Calculated properties

| compound | space group | system | method | remark | result | observed |
|---|---|---|---|---|---|---|
| C17H10FN3O2 | P-1 | at 3 GPa | HSE06+D3(BJ) | doubtful: the cell isn't fully relaxed | theoretical lowest direct band-gap energy E_dir 3.077 eV | - |
| BZO (BaZrO3) | R-3, rhombohedral | using the SrZrO3 cell parameters | DD-RSH-CAM | - | theoretical lowest direct band-gap energy E_dir 7.179 eV | unstrained BaZrO3 (cubic perovskite, Pm-3m): smallest direct gap 4.86 eV (UV-visible transmittance) |
| Cd3SnS3Te | Amm2 | on the lattice of Pb3SnS3Te | DFT (r2SCAN) | - | theoretical lowest direct band-gap energy E_dir 0.815 eV | - |
| Sb2SSe2 | P-3m1, trigonal | - | PBEsol+D3 | doubtful: the gap is so narrow that the bands may be crossed or inverted | theoretical lowest direct band-gap energy E_dir 0.022 eV | Sb2SSe2 (alloy, Pnma): band gap 1.25 eV (nanostructure, optical absorption) |
| indium(II) telluride (InTe) | C2/m, monoclinic | - | r²SCAN+D3(BJ) | - | theoretical lowest direct band-gap energy E_dir 1.079 eV | InTe (tetragonal TlSe-type, I4/mcm): band gap 0.4 eV (77 K, scanning tunnelling spectroscopy) |
| rhombohedral S | R-3 | +0.75% biaxial strain in the (0001) plane | HSE06+D3 | - | theoretical lowest direct band-gap energy E_dir 3.493 eV; E(ε) − E(0) 0.076 meV atom⁻¹; direction-averaged in-plane stress σip (positive for tension) 0.124 GPa | - |
| CdIn2S4 | R-3m | - | HSE06+D3 | - | theoretical lowest direct band-gap energy E_dir 1.854 eV; directionally averaged hole effective mass (harmonic mean) 0.862 m₀ | CdIn2S4 (Fd-3m): hole mass 0.3 m_e; CdIn2S4 (phase not stated): smallest direct gap 2.65 eV (77 K, photovoltaic effect) |
| PbH4 | C2/c, monoclinic | under 2 GPa | evGW@r²SCAN | - | theoretical lowest direct band-gap energy E_dir 6.820 eV | - |
| gallium orthotantalate (GaTaO4) | P1, triclinic | - | hybrid DFT (HSE06) | - | theoretical lowest direct band-gap energy E_dir 4.720 eV | - |
| Pb2CdSn3S6 | C2/m | -1% uniaxial strain along [100] | GAM | - | theoretical lowest direct band-gap energy E_dir 0.688 eV | - |
| C18H10F3NO6S4 | P-1 | at 2 GPa | TM | - | theoretical lowest direct band-gap energy E_dir 1.020 eV | - |
| La3CuSnSe7 | P6_3, hexagonal | - | hybrid DFT (HSE06) | - | theoretical lowest direct band-gap energy E_dir 2.309 eV | - |